First-principles data

- Y2AlGa3N6 (space group P1, no. 1): PET-OMat-S (machine-learned potential) E_form -1.00 eV/atom
- Ti2CoNiSi2 (space group Pmn21, no. 31), (100)-oriented surface, 7.3 Å slab: DFT (PBE) density of states within about 0.2 eV of the Fermi energy 1.081 states/eV per atom
- HfWN2 (space group P-6m2): DFT-LDA elastic constant C13 177.7 GPa, elastic constant C33 679.4 GPa, elastic constant C44 210.6 GPa, Voigt-Reuss-Hill Poisson ratio ν_VRH 0.236, polycrystalline longitudinal elastic wave velocity v_l 6.404 km s⁻¹, aggregate shear-wave velocity V_S 3.766 km s⁻¹
- Ti2PBr (space group P-6m2, no. 187), +2% biaxial strain in the (0001) plane, indexed on the ordered cell: WC density of states within about 0.4 eV of the Fermi energy 0.882 states/eV per atom
- ordered ZnSe0.5Te0.5 (space group P3m1, no. 156), (11-20)-oriented surface, 6.3 Å slab: r2SCAN meta-GGA electron affinity χ 3.32 eV
- γ-cesium lead iodide (space group Pnma, no. 62): DFT (PBE) a-axis lattice constant 10.90 Å, b-axis length 4.890 Å, c 18.20 Å, theoretical density 4.938 g/cm3, mean NN distance 3.365 Å, average distance from Pb to its 6 nearest neighbors 3.288 Å; vs measured: a = 8.864, b = 12.484, c = 8.578 Å (295 K, diffraction, on the paper's own axes)
- alpha-germanium selenide, 2D sheet, N = 2 layers: PBE0@PBE calculated E_g (direct) 2.128 eV; vs measured: GeSe (Pnma): smallest direct gap 1.52 eV (nanostructure, 4 layers, diffuse reflectance)
- Zr2N (space group P42/mnm, no. 136): r2SCAN meta-GGA atomic volume 16.2 A^3/atom
- ordered Ca0.25Sr0.75, thin film exposing the (111) face, ~14 Å thick, outermost Ca replaced by Y: DFT (PBE) calculated band gap 0.00 eV
- Pb2HfTiO6 (space group P4mm, no. 99), substitutional In impurity at the Pb site (In_Pb), on 1 of 6 sublattice sites: HSE06 hybrid DFT (remark: doubtful) calculated largest energy gap near the Fermi level 1.403 eV
- VNiSi (space group F-43m, no. 216): MACE-MPA-0 (machine-learned potential) E_form -0.33 eV/atom
- Bi3SbSe3Te3, 2D sheet: r2SCAN meta-GGA conduction-band effective mass 0.12 mₑ